DFT results

GeSi3C3Sn (space group P3m1, #156) ((10-10) in-plane biaxial strain of +0.75%) was studied in GFN1-xTB (tight binding), where its atomic volume equals 14.1 Å³ per atom.
SrTeO3 (space group P21/m, #11) (cell parameters taken from BaTeO3) was studied in r²SCANh, where its calculated lowest direct bandgap equals 3.503 eV.
Zn2STe (space group R3m) (+1.5% uniaxial strain along [0001]) was studied in PBE, where its unit-cell parameter a equals 4.097 Å, its lattice parameter c equals 20.45 Å, its calculated density equals 4.866 g/cm^3, its mean distance to the closest neighbouring atom equals 2.447 Å, its shortest Zn nearest-neighbour distance equals 2.360 Å and its distance from zinc to the furthest atom in its first coordination sphere equals 2.680 Å.
Experimentally, ZnO (P63mc) has a band gap of 3.2 eV (wurtzite). wurtzite ZnO (space group P63mc, #186) was studied in PBEsol+U, where its calculated lowest direct bandgap equals 1.013 eV.
Pb2RuHfO6 (lead ruthenium hafnium oxide) (space group I4/m, #87) was studied in MACE-MPA-0 (machine-learned potential), where its atomic volume equals 13.5 Å³ per atom.
Within PBE, Cd2Li2NAs (space group R3m, #160) (cell parameters taken from Li2Cd2NP) is found to have a density of states within about 0.2 eV of the Fermi energy of 0.090 states/eV per atom.
ReMo3S5Se3 (space group P3m1, #156) was studied in r²SCAN+D3(BJ)-ATM, where its atomic volume equals 19.1 Å³ per atom.
h-BN (space group P63/mmc, #194) (ε_biax = +3% in the (0001) plane, all other strains zero) was studied in rev-vdW-DF2, where its total energy per atom referenced to zero strain equals 49.79 meV/atom and its average in-plane normal stress (+ tensile, − compressive) equals 28.11 GPa.
NbSn3Se8 (niobium tin selenide) (space group P-6m2, #187) was studied in PBE (remark: doubtful: it includes the strain energy of another functional's geometry), where its ΔHf equals -0.22 eV/atom.
MgZnSe2 (magnesium zinc selenide) (space group R3m, #160) was studied in RPBE+U (remark: without LO-TO splitting), where its ω_max(Γ) equals 276 1/cm.
ZrGeSi4N8 (space group R3m) was studied in GFN1-xTB (tight binding), where its calculated lowest direct bandgap equals 1.581 eV.
Within PBEsol, CoCuIn intermetallic (space group P63/mmc, #194) is found to have a density of states within about 0.2 eV of the Fermi energy of 0.691 states/eV per atom, a spin polarization near the Fermi level of -42.47 % and a maximum local spin moment of 1.152 Bohr magnetons.
Ge3Si3N8 (space group R3, #146) was studied in PBEsol, where its C33 equals 467.9 GPa, its C44 equals 105.8 GPa, its Poisson's ratio from the Hill-averaged bulk and shear moduli equals 0.275, its empirically predicted hardness HV equals 18.29 GPa, its longitudinal sound velocity vl (polycrystalline) equals 9.105 km/s and its polycrystalline transverse sound velocity equals 5.070 km/s.
Within r2SCAN, RuNi intermetallic (space group R-3m, #166) ((0001) in-plane biaxial strain of +3%) is found to have a density of states within about 0.2 eV of the Fermi energy of 1.260 states/eV per atom, a Fermi velocity averaged over the Fermi surface of 3.990 10⁵ m/s, a total energy per atom referenced to zero strain of 36.41 meV/atom and an average in-plane normal stress (+ tensile, − compressive) of 15.04 GPa.
Within LDA, BaPd2Bi2 intermetallic (space group P4/mmm, #123) (remark: doubtful: it includes the strain energy of another functional's geometry) is found to have a ΔHf of -0.50 eV/atom.
Experimentally, SnSe (alpha-SnSe, GeS type, orthorhombic Pnma) has a bulk modulus of 31.1 GPa (synchrotron powder XRD in DAC). rock salt SnSe was studied in LDA, where its bulk elastic modulus equals 61 GPa.
Eu5Zn5In intermetallic (space group P-6m2, #187) was studied in PBE+U, where its magnetization M equals 3.32 μB per atom.
Within PBEsol, a freestanding sheet of Sb4Se5S (uniaxial ΔL/L0 = -0.8% along the in-plane direction orthogonal to a shortest lattice vector) is found to have an EA of 4.74 eV.
Be2RuPt (space group P4/mmm) (+3.6% shear strain between [100] and [001]) was studied in PET-OMAD-S (machine-learned potential) (remark: without LO-TO splitting), where its ω_max(Γ) equals 517 1/cm.
As measured, unstrained SiC (cubic, F-43m) has a smallest direct gap of 6.0 eV (300 K). 14H-SiC ((0001) in-plane biaxial strain of -0.8%) was studied in PBE0@PBE, where its calculated lowest direct bandgap equals 4.594 eV.
Within LDA, NbP (niobium phosphide) (space group P-6m2, #187) is found to have a density of states within about 0.2 eV of the Fermi energy of 0.320 states/eV per atom and a Fermi velocity averaged over the Fermi surface of 3.027 10⁵ m/s.
Within WC, Mg2CuO3 (magnesium copper oxide) (space group Immm, #71) is found to have a magnetization M of 0.13 μB per atom.
In the lab, unstrained LaAs (Fm-3m) shows a volume of 29.09 Å³/atom (diffraction). rock-salt LaAs (space group Fm-3m) (-3.6% biaxial strain in the (001) plane) was studied in CHGNet 0.3.0 (machine-learned potential), where its atomic volume equals 28.1 Å³ per atom.
In the lab, C (R-3m) shows a = 2.46, c = 10.1 Å (graphite, rhombohedral (β)). In the lab, C (phase not stated) shows a density of 2.25 g/cm³. rhombohedral graphite (C) (space group R-3m, #166) (initial symmetry R-3m, configuration 1) was studied in rVV10, where its unit-cell parameter a equals 2.470 Å, its calculated density equals 2.237 g/cm^3, its mean distance to the closest neighbouring atom equals 1.426 Å and its minimum nearest-neighbour distance for C equals 1.426 Å.